Computed values

Crystal, Space group, System, Functional, Result, experiment
CsCl-type YCu, -, -, r2SCAN, room-temperature resistivity 18.6 micro-ohm cm, -
Ga2AlP2As, P3m1, -, MACE-MPA-0 (machine-learned potential), Hill-averaged shear modulus GH 40.21 GPa; VRH Young's modulus 103.7 GPa; stiffness matrix element C11 143.4 GPa; stiffness matrix element C12 57.44 GPa; stiffness matrix element C13 45.66 GPa; stiffness matrix element C33 154.5 GPa, -
Ca2AsBr, R-3m, -, PBEsol+D3, lowest optical phonon frequency at Γ (imaginary shown as negative) 82.73 cm⁻¹, -
WHfN2, P-6m2, on the lattice of WMoN2, PBE, calculated VBM–CBM gap 0.00 eV, -
MAX-phase Ti2CGe, -, +3% biaxial strain in the (0001) plane, r2SCAN, mean density of states in a window of roughly ±0.2 eV centred on EF 0.426 states/eV per atom; E_strain 24.03 meV per atom; mean in-plane stress σ∥ (positive = tensile) 9.224 GPa, -
ZrNb3C4, Pmmm, -, PBEsol, mean atomic volume 11.4 Å^3/atom, -
AlB2-type YB2, P6/mmm, -, r2SCAN, mean density of states in a window of roughly ±0.2 eV centred on EF 0.286 states/eV per atom; average electron speed at the Fermi level 6.517 10⁵ m/s; direction-averaged ωp 5.216 eV; in-plane Drude plasma frequency 5.405 eV; c-axis Drude plasma frequency 4.815 eV; ρ × λ (directional average) 12.20 10⁻¹⁶ Ω m², -
stishovite (SiO2), P42/mnm, -, r2SCAN, calculated smallest direct gap 6.497 eV, "optical gap = 8.75 eV (single crystal, 290 K, optical absorption threshold)"